## AuCu3-type Tl3La
r2SCAN meta-GGA results
a-axis lattice constant: 4.864 angstrom
measured: a = 4.799 Å (experimental value quoted from Havinga et al. 1970)

## WMoC2 in Pmm2, N substituting for C (next to 2 Mo and 4 W), 1 in 16
DFT (PBEsol) results
a-axis lattice constant: 2.817 angstrom
b-axis length: 2.896 angstrom
unit-cell edge length c: 5.013 angstrom
average nearest-neighbor distance at the 6-coordinate dopant site: 2.189 angstrom
change in average atomic volume: -0.232 %

## ordered Si0.5Ge0.5 in R3m, +2.4% in-plane biaxial strain, (0001)-oriented (pseudocubic {111})
DFT (PBEsol) results
a-axis lattice constant: 8.044 angstrom
unit-cell edge length c: 9.537 angstrom

## VNbO5 in Cc, Cl incorporated on the O sublattice (Cl_O) (site 5 of 5), sublattice concentration 1/20
DFT (PBEsol) results
a-axis lattice constant: 12.63 angstrom
b-axis length: 4.795 angstrom
unit-cell edge length c: 5.516 angstrom
average nearest-neighbor distance at the 2-coordinate dopant site: 2.376 angstrom
change in average atomic volume: 3.988 %

## GaInO3 in R3m
DFT (PBE) results
a-axis lattice constant: 3.353 angstrom
unit-cell edge length c: 18.45 angstrom
D_calc: 6.447 g cm⁻³
⟨dNN⟩: 2.014 angstrom
average distance between Ga and its 5 nearest neighbours: 1.961 angstrom

## SnVSe4 in P2/m
PBE+D3(BJ) results
a-axis lattice constant: 5.674 angstrom
b-axis length: 3.560 angstrom
unit-cell edge length c: 6.639 angstrom
D_calc: 6.013 g cm⁻³
⟨dNN⟩: 2.539 angstrom
angle β between the conventional lattice vectors a and c: 91.67 °

## HfSSe in P3m1, N incorporated on the S sublattice (N_S), sublattice concentration 1/9
PBE+D3(BJ) results
a-axis lattice constant: 3.624 angstrom
unit-cell edge length c: 5.935 angstrom
average nearest-neighbor distance at the 3-coordinate dopant site: 2.044 angstrom
change in average atomic volume: -1.671 %

## NbPbO3 in Pm-3m
r2SCAN meta-GGA results
a-axis lattice constant: 4.058 angstrom
D_calc: 8.649 g cm⁻³
⟨dNN⟩: 2.197 angstrom
average distance between Nb and its 6 nearest neighbours: 2.029 angstrom

## Cd2Hg5Te7 in R3m, In substituting for Hg (site 3 of 5), 6.67% In
DFT (PBEsol) results
a-axis lattice constant: 4.619 angstrom
average nearest-neighbor distance at the 4-coordinate dopant site: 2.845 angstrom
change in average atomic volume: 0.719 %

## K2TaNbO6 in Pmm2, Hf substituting for Ta, 1 in 4
DFT (PBE) results
a-axis lattice constant: 4.037 angstrom
b-axis length: 8.069 angstrom
unit-cell edge length c: 4.105 angstrom
average nearest-neighbor distance at the 6-coordinate dopant site: 2.092 angstrom
change in average atomic volume: 1.129 %

## In2GaPAs2 in P3m1
DFT (PBEsol) results
a-axis lattice constant: 4.156 angstrom
unit-cell edge length c: 10.21 angstrom
D_calc: 5.222 g cm⁻³
⟨dNN⟩: 2.506 angstrom
smallest interatomic separation: 2.448 angstrom

## Cd3Pd in Pm-3m
DFT (PBEsol) results
a-axis lattice constant: 4.168 angstrom

## GaBP2 in P3m1, Mg substituting for Ga, 1 in 9
DFT (PBEsol) results
a-axis lattice constant: 3.467 angstrom
unit-cell edge length c: 5.984 angstrom
average nearest-neighbor distance at the 4-coordinate dopant site: 2.362 angstrom
change in average atomic volume: 0.095 %

## CuNiIr in P3m1
DFT (PBE) results
a-axis lattice constant: 2.650 angstrom
unit-cell edge length c: 6.292 angstrom
D_calc: 13.64 g cm⁻³
⟨dNN⟩: 2.544 angstrom
average distance between Ni and its 12 nearest neighbours: 2.601 angstrom

## rock-salt caesium iodide
DFT (PBEsol) results
a-axis lattice constant: 7.646 angstrom
measured: a = 7.66 Å (β, rock-salt)

## cubic zinc(II) sulfide
DFT-LDA results
a-axis lattice constant: 5.304 angstrom
D_calc: 4.337 g cm⁻³
⟨dNN⟩: 2.297 angstrom
average distance between Zn and its 4 nearest neighbours: 2.297 angstrom
measured: a = 5.409 Å (zincblende, pure end member of linear composition fit), density 4.1 g/cm³ (β (cubic), theoretical density)

## diamond cubic Si in Fd-3m, Sb substituting for Si, 1 in 32
DFT (PBE) results
a-axis lattice constant: 5.501 angstrom
average nearest-neighbor distance at the 4-coordinate dopant site: 2.586 angstrom
change in average atomic volume: 1.429 %

## Cu3Sn2Bi in P-3m1, As substituting for Sn (site 1 of 2), 8.33% As
DFT (PBE) results
a-axis lattice constant: 4.260 angstrom
unit-cell edge length c: 15.38 angstrom
average nearest-neighbor distance at the 6-coordinate dopant site: 2.642 angstrom
change in average atomic volume: -0.776 %

## hexagonal titanium diboride, Sc incorporated on the Ti sublattice (Sc_Ti), sublattice concentration 1/8
r2SCAN meta-GGA results
a-axis lattice constant: 3.037 angstrom
unit-cell edge length c: 3.259 angstrom
average nearest-neighbor distance at the 12-coordinate dopant site: 2.416 angstrom
change in average atomic volume: 1.986 %

## zirconium mononitride in P6_3/mmc
DFT (PBEsol) results
a-axis lattice constant: 3.167 angstrom
unit-cell edge length c: 5.647 angstrom
D_calc: 7.127 g cm⁻³
⟨dNN⟩: 2.310 angstrom
smallest interatomic separation: 2.310 angstrom
measured: ZrN (Fm-3m): density 7290 kg/m³ (theoretical, fully dense)

## CoCu2Al in P4mm, Au substituting for Cu (next to 2 Al, 4 Co and 8 Cu), 1 in 16
DFT (PBEsol) results
a-axis lattice constant: 2.905 angstrom
unit-cell edge length c: 5.549 angstrom
average nearest-neighbor distance at the 14-coordinate dopant site: 2.690 angstrom
change in average atomic volume: 1.820 %

## beta-elemental tin in I4_1/amd
DFT (PBEsol) results
a-axis lattice constant: 5.825 angstrom
unit-cell edge length c: 3.167 angstrom
measured: a = 5.832, c = 3.181 Å (β (white tin, tetragonal), 298 K)

## PbSiC2 in P3m1, Ga incorporated on the Pb sublattice (Ga_Pb) (site 2 of 4), with 8.33% gallium
DFT (PBE) results
a-axis lattice constant: 3.390 angstrom
unit-cell edge length c: 22.66 angstrom
average nearest-neighbor distance at the 4-coordinate dopant site: 2.035 angstrom
change in average atomic volume: -1.990 %

## NbHfN2 in P3m1, Ti incorporated on the Hf sublattice (Ti_Hf), sublattice concentration 1/9
DFT (PBEsol) results
a-axis lattice constant: 3.015 angstrom
unit-cell edge length c: 5.476 angstrom
average nearest-neighbor distance at the 6-coordinate dopant site: 2.213 angstrom
change in average atomic volume: -0.955 %

## Ga2InN3 in R3, Cd incorporated on the In sublattice (Cd_In) (site 2 of 2), sublattice concentration 1/4
DFT (PBE) results
a-axis lattice constant: 5.775 angstrom
unit-cell edge length c: 16.42 angstrom
average nearest-neighbor distance at the 4-coordinate dopant site: 2.215 angstrom
change in average atomic volume: 0.269 %

## W3Ge2Si4 in Fmm2
DFT (PBEsol) results
a-axis lattice constant: 4.581 angstrom
b-axis length: 13.75 angstrom
unit-cell edge length c: 7.940 angstrom
D_calc: 10.75 g cm⁻³
⟨dNN⟩: 2.604 angstrom
smallest interatomic separation: 2.592 angstrom

## TaAsCl in P-6m2, S incorporated on the Cl sublattice (S_Cl), sublattice concentration 1/8
PBE+D3(BJ) results
a-axis lattice constant: 3.105 angstrom
unit-cell edge length c: 13.84 angstrom
average nearest-neighbor distance at the 3-coordinate dopant site: 2.436 angstrom
change in average atomic volume: -0.426 %

## ordered Sn0.5Si0.5O2 in Cmmm, N incorporated on the O sublattice (N_O) (4-fold site), with 6.25% nitrogen
r2SCAN meta-GGA results
a-axis lattice constant: 6.266 angstrom
b-axis length: 6.454 angstrom
unit-cell edge length c: 2.959 angstrom
average nearest-neighbor distance at the 4-coordinate dopant site: 2.058 angstrom
change in average atomic volume: 0.930 %

## silicon dioxide in I-4
DFT-LDA results
a-axis lattice constant: 8.706 angstrom
unit-cell edge length c: 4.964 angstrom
D_calc: 2.121 g cm⁻³
⟨dNN⟩: 1.618 angstrom
smallest interatomic separation: 1.616 angstrom
measured: SiO2 (amorphous, fused quartz glass): density 2.2 g/cm³ (293 K)

## SnGeS3Se in P1, As incorporated on the S sublattice (As_S) (site 1 of 3), sublattice concentration 1/18
r2SCAN meta-GGA results
a-axis lattice constant: 5.798 angstrom
b-axis length: 5.884 angstrom
unit-cell edge length c: 6.278 angstrom
average nearest-neighbor distance at the 2-coordinate dopant site: 2.521 angstrom
change in average atomic volume: -0.217 %

## ordered Mg0.5Zn0.5O in Pmn2_1
DFT (PBE) results
a-axis lattice constant: 3.301 angstrom
b-axis length: 5.673 angstrom
unit-cell edge length c: 5.244 angstrom

## MoN in P63/mmc, S substituting for N, 1 in 16
DFT (PBEsol) results
a-axis lattice constant: 2.859 angstrom
unit-cell edge length c: 11.39 angstrom
average nearest-neighbor distance at the 6-coordinate dopant site: 2.294 angstrom
change in average atomic volume: 2.799 %